Simulation summary

| crystal | symmetry | case | method | remark | result | expt. |
|---|---|---|---|---|---|---|
| Ta2NbCN2 | P3m1, No. 156 | - | optB88-vdW | doubtful: it includes the strain energy of another functional's geometry | formation enthalpy -1.18 eV/atom | - |
| RbLi3O2 | P-3m1, No. 164 | - | PBE | - | me* 0.52 m0 | - |
| As4Se3S3 | - | sheet, +1% uniaxial strain along a shortest lattice vector | PBE0@PBE | doubtful | ionization potential 6.22 eV | - |
| CoPt2Cu | R3m | - | PBEsol | doubtful | cell parameter along the c axis 25.69 Å | - |
| Li8CeO6 | R-3, No. 148 | - | HSE06 | - | theoretical VBM–CBM gap 4.67 eV | - |
| 4H-SiC | P63mc, No. 186 | initial space group P63mc | PET-OMat-S (machine-learned potential) | - | volume per atom 10.5 Å3/atom | SiC (R3m): volume 10.33 Å³/atom (diffraction) |
| Pb5ZrCr4O15 | Cmm2, No. 35 | - | PBE+U | - | formation enthalpy -1.98 eV/atom | - |
| WMo3Se8 | Pmm2, No. 25 | - | GLLB-SC | - | hole effective mass (harmonic mean over directions) 0.998 m0 | - |
| NbWSe4 | C2/m, No. 12 | biaxial ε∥ = +2%, (100) plane | vdW-DF2 | doubtful | electronic DOS in a window of about ±0.4 eV centered on the Fermi energy 0.473 states/eV per atom | - |
| Sn4S5Se3 | Cm, No. 8 | uniaxial [010] strain of -1.2% | PET-OMat-S (machine-learned potential) | - | volume per atom 25.4 Å3/atom | - |
| Gd3CeO4 | Amm2, No. 38 | - | SevenNet-0 (machine-learned potential) | - | bulk modulus B0 99 GPa | - |
| La2PdO4 | I4/mmm, No. 139 | at the lattice parameters of La2CuO4 | AM05 | - | electronic DOS in a window of about ±0.2 eV centered on the Fermi energy 0.219 states/eV per atom | - |
| SrCaMn2O5 | Pmmm, No. 47 | - | WC | - | electronic DOS in a window of about ±0.2 eV centered on the Fermi energy 0.131 states/eV per atom; DOS spin polarization near EF 28.04 %; maximum local spin moment 2.938 μB | - |
| antifluorite Mg2Sn | - | under 1.5 GPa | r²SCAN | doubtful: the gap is so narrow that the bands may be inverted | me* 0.21 m0 | Mg2Sn (antifluorite, Fm-3m) at ambient pressure: electron mass 0.37 m_e (density-of-states) |
| tetragonal WO3 | P4/nmm, No. 129 | biaxial ε∥ = -2%, (001) plane | HSE06@PBE | - | theoretical direct band gap 2.228 eV | unstrained WO3 (P21/c): smallest direct gap 3.5 eV (direct optical gap, photoelectrochemical) |
| In2GaSbN4 | P3m1 | - | PBEsol | - | volume per atom 15.1 Å3/atom | - |